First-principles data

rutile SnO2 by SevenNet-0 (machine-learned potential) → atomic volume 13 A^3/atom; vs lab value: volume 11.91 Å³/atom (diffraction)
CuAu-ordered Ga2AsSb, biaxial ε_∥ = -1.2%, (001) plane by PBE0 → calculated E_g (direct) 1.159 eV; vs lab value: unstrained GaAs0.5Sb0.5 (alloy, F-43m): band gap 0.81 eV
cubic TiH2, at 9 GPa by PET-OMat-S (machine-learned potential) → wavenumber of the lowest-lying optical phonon at the Brillouin zone centre (negative if imaginary) 1186 1/cm
GdYBr6, two-dimensional (2D) nanosheet, isotropic in-plane strain of +1% by DFT (r2SCAN) → net magnetic moment μ 0.9 μB/atom
tetragonal Pb2ZrTiO6 (P4mm, No. 99), P4mm chemical order, 33% hetero-pairs by r2SCANh → calculated band gap 3.0 eV
HfTiO4 (Pmn21), +1.5% uniaxial strain along [010] by DFT (PBEsol) → m_e* 0.99 m0
tetragonal V9Ge2Si (P-4m2, No. 115) by DFT (PBE) → heat of formation -0.4 eV atom⁻¹
monoclinic Sr4RuIrO8 (C2/m, No. 12), biaxial ε_∥ = -3%, (010) plane by DFT (PBEsol) → lattice parameter a 12.81 Å, b-axis length 3.977 Å, unit-cell edge length c 7.515 Å, calculated density 7.001 g/cm³, mean NN distance 2.058 Å, minimum first-shell distance around Ru 1.866 Å
Ga3AlPAs3 (Cm), +1.6% biaxial strain in the (010) plane by PBEsol+D3 → m_e* 0.06 m0
orthorhombic Sn3SiO8 (Cmmm, No. 65), biaxial ε_∥ = +2%, (100) plane by BLYP → harmonic average of the effective mass of holes over crystal directions 1.703 m0
trigonal Se (P3121, No. 152) by PBE+D3(BJ) → lattice parameter a 4.062 Å, unit-cell edge length c 5.133 Å, calculated density 5.363 g/cm³, mean NN distance 2.444 Å, minimum distance from Se to any other atom 2.444 Å; vs lab value: a = 4.35, c = 4.96 Å (hexagonal (gray, γ), 291 K), density 4810 kg/m³ (grey)
orthorhombic MgCd3O4 (Amm2, No. 38) by revTPSS (remark: doubtful: it includes the strain energy of another functional's geometry) → heat of formation -1.3 eV atom⁻¹
SrTiO3 (P4mm), -0.8% biaxial strain in the (001) plane by hybrid DFT (HSE06) → calculated band gap 3.4 eV; vs lab value: unstrained SrTiO3 (Pm-3m): band gap 3.2 eV (bulk)
HfSeTe, sheet, +6% biaxial strain in its plane by DFT (PBEsol) (remark: without LO-TO splitting) → maximum zone-center phonon frequency (no LO-TO splitting) 185 1/cm
Ti5SiN8 (F-43m), on the lattice of Ge5SiN8 by DFT (PBEsol) → calculated band gap 0.3 eV
zinc blende SiGe (F-43m, No. 216), biaxial ε_∥ = -0.75%, (001) plane by DFT (PBE) → calculated band gap 0.5 eV; vs lab value: Si0.5Ge0.5 (alloy, amorphous): optical gap 1.45 eV (film, hydrogenated a-Si,Ge:H, about 50 at.% Ge, glow discharge, Tauc plot)
Cr2F5 (C2/c), -2.25% uniaxial strain along [010] by rSCAN → maximum spin magnetic moment on a single atom 3.473 μB; vs lab value: unstrained Cr2F5 (C2/c): ordered moment 2.66 μB (for Cr, 2 K, neutron powder diffraction)
hexagonal InGa2Sb3 (P63mc, No. 186) by DFT (PBE) (remark: without LO-TO splitting) → maximum zone-center phonon frequency (no LO-TO splitting) 199 1/cm
orthorhombic SnSi2CGe2 (Imm2, No. 44) by DFT (PBE) → D(E) averaged from about 0.2 eV below to about 0.2 eV above E_F 0.220 states/eV per atom
rhombohedral NiMn2SnO6 (R3, No. 146), biaxial ε_∥ = -1.5%, (0001) plane by MACE-MPA-0 (machine-learned potential) → atomic volume 11 A^3/atom
Ge2PBr, sheet, +1% biaxial strain in its plane by PET-OMAD-S (machine-learned potential) → wavenumber of the lowest-lying optical phonon at the Brillouin zone centre (negative if imaginary) 40.34 1/cm
body-centered cubic Ta, uniaxial [110] strain of +2.4%, laterally clamped by BLYP → D(E) averaged from about 0.2 eV below to about 0.2 eV above E_F 1.484 states/eV per atom, mean carrier speed at the Fermi energy 5.504 10⁵ m/s, energy relative to the unstrained structure 8.578 meV atom⁻¹, uniaxial tensile stress (negative in compression) 5.583 GPa
orthorhombic W2CoPt (Pmm2, No. 25), at 8 GPa by DFT (r2SCAN) → lattice parameter a 2.679 Å, b-axis length 4.338 Å, unit-cell edge length c 4.774 Å, calculated density 18.61 g/cm³, mean NN distance 2.663 Å, minimum first-shell distance around Co 2.651 Å
Bi2Te2Se, two-dimensional (2D) nanosheet, isotropic in-plane strain of +3% by MS2 (remark: doubtful) → electron affinity 5.3 eV
tetragonal KAg2PS4 (I-42m, No. 121), at 6 GPa by PET-MAD-S 1.6 (machine-learned potential) → atomic volume 20 A^3/atom; vs lab value: KAg2PS4 (I-42m) at ambient pressure: volume 22.56 Å³/atom (diffraction)
hexagonal BiBr3 (P6322, No. 182), (0001)-plane biaxial strain: -4.5%, cell clamped out of plane by rev-vdW-DF2 → harmonic average of the effective mass of holes over crystal directions 3.816 m0, energy relative to the unstrained structure 29.80 meV atom⁻¹, mean in-plane stress (negative in compression) -3.627 GPa
TiNi2Sn (Fm-3m) by LAK → D(E) averaged from about 0.2 eV below to about 0.2 eV above E_F 0.621 states/eV per atom, mean carrier speed at the Fermi energy 3.241 10⁵ m/s
orthorhombic TiGaSb (Fdd2, No. 43), biaxial ε_∥ = +2.4%, (010) plane by DFT (PBEsol) → D(E) averaged from about 0.2 eV below to about 0.2 eV above E_F 0.379 states/eV per atom, energy relative to the unstrained structure 10.79 meV atom⁻¹, mean in-plane stress (negative in compression) 4.371 GPa
monoclinic WSiC2 (Cm, No. 8) by DFT (PBEsol) → atomic volume 12 A^3/atom
GaPO4 (I-4) by DFT (r2SCAN) → atomic volume 15 A^3/atom; vs lab value: GaPO4 (P3121): volume 12.60 Å³/atom (173 K, diffraction)
orthorhombic ZrTiGe2Si2 (F222, No. 22), (001)-plane biaxial strain: +1.5%, cell clamped out of plane by PET-OMat-S (machine-learned potential) → energy relative to the unstrained structure 5.634 meV atom⁻¹, mean in-plane stress (negative in compression) 3.542 GPa
monoclinic Ru3IrO8 (C2/m, No. 12), biaxial ε_∥ = +0.75%, (001) plane by DFT (r2SCAN) → lattice parameter a 9.039 Å, b-axis length 6.314 Å, unit-cell edge length c 4.436 Å, calculated density 8.179 g/cm³, mean NN distance 1.944 Å, minimum first-shell distance around Ru 1.938 Å